Computed values

Co2Fe2Ni3 (space group Cm) by EAM (force field) -> volume per atom 11 Å³/atom
fergusonite NbO4Y (space group C2/c, no. 15) by r²SCAN -> volume per atom 12 Å³/atom [expt.: volume 12.36 Å³/atom (diffraction)]
KGdTe2 (potassium gadolinium telluride) (space group R-3m, no. 166) by MACE-MPA-0 (machine-learned potential) -> volume per atom 37 Å³/atom [expt.: volume 35.66 Å³/atom (diffraction)]
intermetallic Y3Zn2Ga (space group P-3m1, no. 164), +2.4% biaxial strain in the (0001) plane by GGA-PBEsol -> volume per atom 23 Å³/atom
NbTe (niobium telluride) (space group P6_3/mmc, no. 194), +2% biaxial strain in the (11-20) plane by r²SCAN -> volume per atom 24 Å³/atom
MnInSi (manganese indium silicide) (space group Pnma, no. 62) by MACE-MPA-0 (machine-learned potential) (remark: doubtful: it relaxed to a cell whose proportions differ from the given one's by over 8%) -> volume per atom 17 Å³/atom
B6P5Sb (space group Cm) by GFN1-xTB (tight binding) -> volume per atom 13 Å³/atom
B5GaP6 (space group P3m1, no. 156), +3% biaxial strain in the (10-10) plane by r²SCAN -> volume per atom 14 Å³/atom
Al2As2GaP (space group Imm2, no. 44) by GGA-PBEsol -> volume per atom 22 Å³/atom
C16H4Cl4N4 (space group P-1), at 2 GPa by r²SCAN+D3(BJ) -> volume per atom 11 Å³/atom [expt.: C16H4Cl4N4 (P-1) at ambient pressure: volume 12.89 Å³/atom (296 K, diffraction)]
SiTe (space group Cmc2_1, no. 36), +1.5% uniaxial strain along [001] by rev-vdW-DF2 -> volume per atom 29 Å³/atom
La2Ni2Au3 (space group C2/m) by r²SCAN -> volume per atom 20 Å³/atom